First-principles data

| formula | symmetry | system | method | remark | cell volume per atom [Å^3/atom] | experiment |
|---|---|---|---|---|---|---|
| tetragonal LuSi2NbO8 | I-4m2 | - | DFT (PBE) | - | 11.2 | - |
| trigonal Ga5InAs5Sb | P3m1 | +1.2% (0001) biaxial strain | DFT-LDA | - | 24.4 | - |
| tetragonal NbBiBa2O6 | P4/mmm | - | DFT-LDA | - | 15.5 | - |
| orthorhombic TaBi2SbO8 | Immm | - | r2SCAN meta-GGA | - | 14.2 | - |
| BaPbF4 | P4/nmm | - | r2SCAN+D3(BJ) | - | 17.1 | - |
| tetragonal SnCdZn2O4 | P4mm | - | MACE-MPA-0 (machine-learned potential) | - | 16.1 | - |
| hexagonal GaN | P-6m2 | - | DFT-LDA | doubtful: it relaxed to a cell whose proportions differ from the given one's by over 8% | 12.6 | GaN (P63mc): volume 11.52 Å³/atom (diffraction) |
| V2Se5 | I4/mmm | - | DFT (PBEsol) | - | 33.5 | - |
| triclinic H12CuGeN2O6 | P-1 | - | rev-vdW-DF2 | - | 7.2 | - |
| monoclinic TaLaO4 | P2/c | - | SevenNet-0 (machine-learned potential) | - | 14.1 | TaLaO4 (Cmc21): volume 13.70 Å³/atom (diffraction) |
| hexagonal AuYO2 | P6_3/mmc | +3% (0001) biaxial strain | MACE-MPA-0 (machine-learned potential) | - | 17.7 | - |
| monoclinic Ti2SrBaO6 | Pm | under 6 GPa pressure | DFT (PBE) | - | 12.3 | - |
| BP | P-6m2 | - | rev-vdW-DF2 | - | 15.9 | BP (F-43m): volume 11.77 Å³/atom (diffraction) |
| SrCaSi | Pnma | -1% biaxial strain in the (001) plane | PET-MAD-S 1.6 (machine-learned potential) | - | 29.9 | unstrained SrCaSi (Pnma): volume 30.63 Å³/atom (diffraction) |
| tetragonal B2PN | P-4m2 | -2.4% (001) biaxial strain | DFT (PBE) | - | 8.5 | - |
| rhombohedral LaGaO3 | R-3c | - | SevenNet-l3i5 (machine-learned potential) | - | 12.2 | volume 11.91 Å³/atom (diffraction) |
| trigonal SnSi3 | P3m1 | +0.8% (0001) biaxial strain | GFN1-xTB (tight binding) | - | 24.4 | - |
| hexagonal AlPt | P-6m2 | - | PET-OMat-S (machine-learned potential) | - | 15.2 | - |
| tetragonal NiPtZr2 | P4/mmm | - | DFT (PBEsol) | - | 17.1 | - |
| trigonal Cd3SSeTe | P3m1 | -3% (11-20) biaxial strain | Stillinger-Weber (force field) | - | 27.5 | - |
| tetragonal Nb2CaBaO6 | P4/mmm | -3% (001) biaxial strain | DFT (PBEsol) | - | 12.5 | - |
| Fe3Ni2 | P4/mmm | +1% biaxial strain in the (001) plane | PET-OMat-S (machine-learned potential) | - | 11.4 | - |
| hexagonal WPF | P-6m2 | - | PBE+D3(BJ) | - | 14.7 | - |
| cubic Zn3AsSb | Pm-3m | - | SevenNet-0 (machine-learned potential) | - | 23.0 | - |